First-principles data

compound & space group & case & theory & remark & result & expt. \\
\hline
WMoO$_6$ & P2$_1$/m & (001) plane strained biaxially by +1.5%, remaining dimensions unchanged & rev-vdW-DF2 & - & mean distance to the closest neighbouring atom 1.791 Å; min. O–1NN distance 1.684 Å; longest O–X distance (X = first-shell neighbor) 2.096 Å & - \\
Cs4BiTaF12 & P-3m1 & -3% uniaxial strain along [1-100] & DFT (PBE) & - & cell volume per atom 23 Å^3/atom & - \\
GeSi$_2$N$_4$ & Imma & - & DFT (PBEsol) & - & a 5.584 Å; b-axis length 5.604 Å; cell length c 7.915 Å; density 4.956 g/cm3; mean distance to the closest neighbouring atom 1.827 Å & - \\
GaBAsSb & R3m & - & DFT-LDA & - & near-Fermi-level density of states (DOS, window half-width ≈ 0.2 eV) 0.346 states/eV per atom; average v$_F$ 9.150 10⁵ m/s & - \\
TaW$_2$MoS$_8$ & P$\bar{6}$m2 & - & PBE+D3(BJ) & - & cell volume per atom 18 Å^3/atom & - \\
willemite-II Si3N4 & I-43d & - & DFT (PBEsol) & without LO-TO splitting & highest optical phonon frequency at Γ 921 cm⁻¹ & Si3N4 (beta, P63/m): highest zone-centre phonon 1045 cm⁻¹ (ceramic, 300 K, micro-Raman) \\
α-Ga$_4$GeO$_8$ & - & - & DFT (PBEsol) & - & hole effective mass (harmonic mean over directions) 3.087 m_e & - \\
InGa$_3$Se$_4$ & Cm & (100) plane strained biaxially by +1.6%, remaining dimensions unchanged & r²SCAN+D3(BJ) & - & mean distance to the closest neighbouring atom 2.489 Å; min. Ga–1NN distance 2.455 Å; longest Ga–X distance (X = first-shell neighbor) 2.586 Å & - \\
HfZr$_3$C$_4$ & C2/m & ε$_{biax}$ = -1.5% in the (010) plane & RPBE & - & cell volume per atom 13 Å^3/atom & - \\
Mg$_4$SSe$_3$ & Pm & uniaxial strain ε = -3.6% along [001] & DFT (PBEsol) & - & ΔE vs. the undeformed cell 4.256 meV/atom; stress along the uniaxial loading direction (positive for tension) -1.422 GPa & - \\
TmLi$_2$In & Fm$\bar{3}$m & - & DFT (PBEsol) & - & calculated bandgap energy 0.0 eV & - \\
wurtzite InN & P63mc & +0.8% biaxial strain in the (0001) plane & DFT-LDA & - & ΔE vs. the undeformed cell 1.362 meV/atom; average in-plane stress (tensile positive) 2.113 GPa & - \\